[DFT (PBE)] Pt3PdGeSi3 (Pm), -1.5% biaxial strain in the (010) plane: unit cell dimension a = 5.614 Å, lattice parameter b = 3.682 Å, lattice parameter c = 5.993 Å, ρ = 11.38 g/cc, average nearest-neighbor distance = 2.444 Å, smallest first-neighbour distance of germanium = 2.507 Å
[DFT (PBEsol)] Mg4Se3Te (P3m1): unit cell dimension a = 4.304 Å, lattice parameter c = 13.87 Å, ρ = 3.445 g/cc, average nearest-neighbor distance = 2.595 Å, smallest first-neighbour distance of magnesium = 2.574 Å, maximum first-shell bond length around magnesium = 2.795 Å
[DFT (PBE)] NbTaW2 (Cmm2): electronic DOS in a window of about ±0.2 eV centered on the Fermi energy = 0.692 states/eV per atom, average Fermi velocity = 5.613 10⁵ m/s
[MACE-MPA-0 (machine-learned potential)] GeBiGaTe4, sheet: formation enthalpy = -0.19 eV/atom
[LDA (VWN)] WSSe (P-3m1), under biaxial strain of +1.2% in the (0001) plane: calculated bandgap energy = 0.64 eV; vs experiment: WSSe (P3m1): optical gap 1.84 eV (film, 1 layer, photoluminescence band centre)
[hybrid DFT (HSE06)] Al4SbAs3 (P-43m), under uniaxial strain of +1.5% in the [001] direction: calculated bandgap energy = 1.37 eV
[DFT (PBE)] Hf3ZrN4 (Cmmm): maximum first-shell bond length around zirconium = 2.309 Å
[DFT-LDA] Ag9InSnSb (P4mm): calculated bandgap energy = 0.00 eV
[PBE+D3(BJ)] W3MoSe4Te4 (Pmm2): unit cell dimension a = 3.388 Å, lattice parameter b = 13.36 Å, lattice parameter c = 5.855 Å, ρ = 9.233 g/cc, average nearest-neighbor distance = 2.593 Å, smallest first-neighbour distance of tungsten = 2.529 Å
[MACE-MPA-0 (machine-learned potential)] Ba2FeNbO6 (P4/mmm): bulk modulus B = 138 GPa
[DFT (PBE)] wurtzite AlSb, under biaxial strain of +1% in the (10-10) plane: lattice parameter c = 7.306 Å, ρ = 4.028 g/cc, average nearest-neighbor distance = 2.699 Å, smallest first-neighbour distance of aluminum = 2.699 Å, maximum first-shell bond length around aluminum = 2.726 Å, (10-10) out-of-plane strain = -0.599 %; vs experiment: unstrained AlSb (F-43m): density 4.26 g/cm³ (300 K)
[DFT-LDA] Cd3ZnSe4 (Cm): ρ = 5.768 g/cc, average nearest-neighbor distance = 2.513 Å, unit cell dimension a = 13.88 Å, lattice parameter b = 4.168 Å, lattice parameter c = 7.255 Å, conventional-cell β = 99.82 deg
[DFT (PBEsol)] YAlO3 (R-3c), under biaxial strain of +1.5% in the (0001) plane: (0001) out-of-plane strain = -0.741 %
[rev-vdW-DF2] K2TaNbO6 (P4/mmm), pressurized to 2 GPa (remark: doubtful): hole effective mass (harmonic mean over directions) = 1.536 m_e
[GFN1-xTB (tight binding)] In5AlN6 (Cm): cell volume per atom = 16.5 A^3/atom
[SevenNet-0 (machine-learned potential)] Cu2Co3 (P-3m1): formation enthalpy = 0.47 eV/atom